Calculated properties

In the lab, SnTl4S3 (P4/ncc) shows a volume of 27.26 Å³/atom (diffraction). Calculations on monoclinic SnTl₄S₃ (space group Cm, monoclinic) with r²SCAN+rVV10 yield an average volume per atom of 30 Å³ per atom.
With r²SCAN+rVV10, we obtain for rhombohedral AlZn₄AgCu₂Ir₂ (space group R3̄m, rhombohedral) an average volume per atom of 13 Å³ per atom.
With r²SCAN+rVV10, we obtain for Al2HfTe5 (space group P-6m2) an average volume per atom of 31 Å³ per atom.
With r²SCAN, we obtain for LuNi4Sn2 (space group I4/mcm) an average volume per atom of 16 Å³ per atom.
With r²SCAN, we obtain for orthorhombic HfNiYN₃ (space group Cmcm, orthorhombic) an average volume per atom of 12 Å³ per atom.
Calculations on Zr6Ti12O (space group R-3m) with r²SCAN yield an average volume per atom of 19 Å³ per atom.
With r²SCAN, we obtain for In2GeO2 (space group P21) an average volume per atom of 21 Å³ per atom.
Calculations on orthorhombic CuAg₂O₂ (space group Immm, orthorhombic) with r²SCAN+U yield an average volume per atom of 13 Å³ per atom.
With r²SCAN+rVV10, we obtain for monoclinic BeHgCu₂O₅ (space group C2/m, monoclinic) an average volume per atom of 12 Å³ per atom.
With r²SCAN, we obtain for hexagonal W₂Ti₃B₄C₃ (space group P6̄m2, hexagonal) an average volume per atom of 10 Å³ per atom.
Calculations on Re2BrCl7 (space group P2/c) with r²SCAN+rVV10 yield an average volume per atom of 24 Å³ per atom.
As measured, ScF3 (Pm-3m) has a volume of 16.15 Å³/atom (300 K, diffraction). With r²SCAN, we obtain for hexagonal scandium fluoride (space group P6₃22, hexagonal) an average volume per atom of 14 Å³ per atom.
With r²SCAN+rVV10, we obtain for hexagonal TiAlSe₃ (space group P6₃/mmc, hexagonal) an average volume per atom of 22 Å³ per atom.
With GGA-PBEsol, we obtain for CoNi2B (space group Pnma) an average volume per atom of 9 Å³ per atom.
Calculations on tetragonal MnHf₄Sb₂ (space group I4/mcm, tetragonal) with r²SCAN yield an average volume per atom of 22 Å³ per atom.
With r²SCAN+rVV10, we obtain for orthorhombic GaCl₂F (space group Cmc2₁, orthorhombic) an average volume per atom of 27 Å³ per atom.
Calculations on orthorhombic HgMg₃O₄ (space group Pmn2₁, orthorhombic) with r²SCAN yield an average volume per atom of 13 Å³ per atom.
With r²SCAN+rVV10, we obtain for orthorhombic In₂AuPd (space group Cmcm, orthorhombic) an average volume per atom of 19 Å³ per atom.
With r²SCAN, we obtain for monoclinic ZrZn₃O₅ (space group Pc, monoclinic) an average volume per atom of 12 Å³ per atom.
Calculations on triclinic Au₂Co₂O₅ (space group P1̄, triclinic) with r²SCAN+U yield an average volume per atom of 13 Å³ per atom.
With r²SCAN+U, we obtain for monoclinic Ru₃O₈ (space group P2₁/c, monoclinic) an average volume per atom of 11 Å³ per atom.
Calculations on Sr2MgAlN3 (space group P41) with r²SCAN yield an average volume per atom of 15 Å³ per atom.
Calculations on tetragonal ZnLaO₂ (space group P4/mmm, tetragonal) with r²SCAN yield an average volume per atom of 14 Å³ per atom.
Calculations on tetragonal PdMn₂Cr (space group P4/mmm, tetragonal) with r²SCAN yield an average volume per atom of 14 Å³ per atom.
With r²SCAN+U+rVV10, we obtain for MnRhO2(SeO3) (space group Pna21) an average volume per atom of 11 Å³ per atom.
Calculations on hexagonal magnesium selenide (space group P6₃/mmc, hexagonal) (spin polarization neglected) with r²SCAN+rVV10 yield an average volume per atom of 24 Å³ per atom.
With r²SCAN, we obtain for monoclinic Ba₂AsO₄F (space group C2/m, monoclinic) an average volume per atom of 17 Å³ per atom.
Calculations on triclinic WNbInN₄ (space group P1̄, triclinic) with r²SCAN yield an average volume per atom of 13 Å³ per atom.
Calculations on triclinic WZr₂O₇ (space group P1, triclinic) with r²SCAN+rVV10 yield an average volume per atom of 12 Å³ per atom.
Calculations on trigonal Bi₂Te (space group P3̄m1, trigonal) with r²SCAN+rVV10 yield an average volume per atom of 35 Å³ per atom.
With r²SCAN+rVV10, we obtain for monoclinic Ni₂GeTe₅ (space group Pm, monoclinic) an average volume per atom of 24 Å³ per atom.
Calculations on FePtInO5 (space group P2/m) with r²SCAN+U yield an average volume per atom of 12 Å³ per atom.